compound; space group; theory; remark; result; lab value
Ba3Tm2O6; Cmcm; HSE; 4f levels left out; theoretical minimum direct band gap 3.91 eV; -
Ba3BiO3Br3; R3m; HSEsol; -; "theoretical minimum direct band gap 5.28 eV; D_calc 5.44 g/cm^3"; -
chalcopyrite silver thiogallate; I-42d; HSE; -; theoretical minimum direct band gap 2.25 eV; band gap 2.65 eV
LiHfRhSn; F-43m; HSE; -; theoretical minimum direct band gap 2.30 eV; -
NaH2BS3O12; C2; HSE; -; theoretical minimum direct band gap 8.21 eV; -
spinel manganese thiochromite; Fd-3m; r²SCAN; -; theoretical minimum direct band gap 1.48 eV; -
RbSnAsSe3; Cm; HSE; -; theoretical minimum direct band gap 1.91 eV; -
SrHg2F6; Immm; HSE; -; theoretical minimum direct band gap 3.96 eV; -